Calculated properties

1. Sr8SbAs5 [I-4]: r2SCAN+rVV10 cell volume per atom 30.7 Å³ per atom
2. Cs3La3UTe8 [R-3m]: r2SCAN+rVV10 cell volume per atom 44.8 Å³ per atom
3. La2AuSb [Cmcm]: r2SCAN+rVV10 cell volume per atom 31.2 Å³ per atom
4. ScPd2Si3 [C2/m]: r²SCAN cell volume per atom 16.3 Å³ per atom
5. C22H14Br2O2 [P-1]: r2SCAN+rVV10 cell volume per atom 10.3 Å³ per atom
6. TiNi7Sb2As2 [I4/mmm]: r²SCAN cell volume per atom 15.3 Å³ per atom
7. Rb2US4 [I4/mmm]: r2SCAN+rVV10 cell volume per atom 31.0 Å³ per atom
8. Sb2XeF16 [P-1]: r2SCAN+rVV10 cell volume per atom 14.7 Å³ per atom
9. C8H24F6N7NiP [P-1]: r2SCAN+rVV10 cell volume per atom 8.1 Å³ per atom [experiment: volume 9.01 Å³/atom (293 K, diffraction)]
10. K3Bi3TiS8 [R-3m]: r2SCAN+rVV10 cell volume per atom 27.1 Å³ per atom
11. Pr2TeS2 [P-3m1]: r2SCAN+rVV10 cell volume per atom 29.4 Å³ per atom
12. RbK2AlF6 [P2_1/c]: r²SCAN cell volume per atom 16.4 Å³ per atom
13. C7H13CoN6 [P2_1/m]: r2SCAN+rVV10 cell volume per atom 9.6 Å³ per atom
14. Cs2AcPu3O12 [C2/m]: r²SCAN cell volume per atom 17.7 Å³ per atom
15. Ba2RhZnN [P2_1/m]: r2SCAN+rVV10 cell volume per atom 25.8 Å³ per atom
16. AlVO3 [P-1]: r2SCAN+U cell volume per atom 9.3 Å³ per atom
17. KGdF4 [Pnma]: r²SCAN cell volume per atom 14.4 Å³ per atom
18. Zr2BiAs [R3m]: r²SCAN cell volume per atom 23.1 Å³ per atom
19. Rb3Bi2PuTe6 [C2/m]: r2SCAN+rVV10 cell volume per atom 38.4 Å³ per atom
20. K3PbCe2S6 [C2/m]: r2SCAN+rVV10 cell volume per atom 27.5 Å³ per atom
21. Sc2Ni2Be [C2/c]: r²SCAN cell volume per atom 14.6 Å³ per atom
22. ZrPt3Al2 [P6_3/mmc]: r²SCAN cell volume per atom 16.1 Å³ per atom
23. Rb2PbPuO6 [R-3m]: r²SCAN cell volume per atom 16.2 Å³ per atom
24. SrAgZnGe2 [I-4m2]: r²SCAN cell volume per atom 20.9 Å³ per atom